First-principles data

Compound & Space group & Case & Functional & Remark & Result & lab value \\
\hline
SrCaS6 & P-4 & - & r2SCAN meta-GGA & - & computed smallest direct gap 1.902 eV & - \\
orthorhombic RbSc₂Cl₇ & Cmmm, No. 65 & -1.5% (001) biaxial strain & TASK & - & computed smallest direct gap 3.460 eV & - \\
rhombohedral PtS₂ (platinum(IV) sulfide) & R3̄m, No. 166 & -1.2% (0001) biaxial strain & HSE06+D3(BJ) & - & computed smallest direct gap 1.768 eV & - \\
cubic ordered Mg₀.₂₅Zn₀.₇₅Te & P4̄3m, No. 215 & -1.5% (110) biaxial strain & HSE06 hybrid DFT & - & computed smallest direct gap 2.314 eV & unstrained Mg0.25Zn0.75Te (alloy, F-43m): band gap = 2.4 eV (UV-vis-NIR transmittance) \\
antifluorite dimagnesium silicide & - & uniaxial [001] strain of +1.2% & r2SCANh & - & computed smallest direct gap 2.857 eV; energy relative to the unstrained cell 1.134 meV/atom; uniaxial stress, positive in tension 1.470 GPa & unstrained Mg2Si (Fm-3m): smallest direct gap = 2.17 eV (roughly, at 77 K, by reflectivity) \\
monoclinic ZnSbO₂I & P2₁/m, No. 11 & - & HSE06 hybrid DFT & doubtful: it relaxed to a cell whose proportions differ from the given one's by over 8% & computed smallest direct gap 2.901 eV; hole mass (harmonic mean over directions) 0.878 m_e; shear modulus (Hill average) 11.55 GPa; Young's modulus (Hill average) 28.33 GPa; Poisson's ratio (Hill average) 0.226; longitudinal speed of sound in a polycrystal 2.532 km/s & - \\
orthorhombic Cs₂SnP₂ & Ibam, No. 72 & - & r2SCAN meta-GGA & - & computed smallest direct gap 1.972 eV & - \\
Cd4SSe3 & Pm & -0.8% biaxial strain in the (001) plane & evGW0@r2SCAN & - & computed smallest direct gap 1.526 eV & - \\
hexagonal ordered Cd₀.₅Mg₀.₅O & P6₃/mmc, No. 194 & - & r2SCANh & - & computed smallest direct gap 0.537 eV & - \\
tetragonal Ba₂InO₃Cl & P4/nmm, No. 129 & - & HSE06 hybrid DFT & - & computed smallest direct gap 4.102 eV & - \\
tetragonal CsCaP & P4/nmm, No. 129 & - & DFT (PBEsol) & - & computed smallest direct gap 1.746 eV & - \\
trigonal ZrPtS₃Te & P3m1, No. 156 & - & HSEsol+SOC & - & computed smallest direct gap 1.042 eV & - \\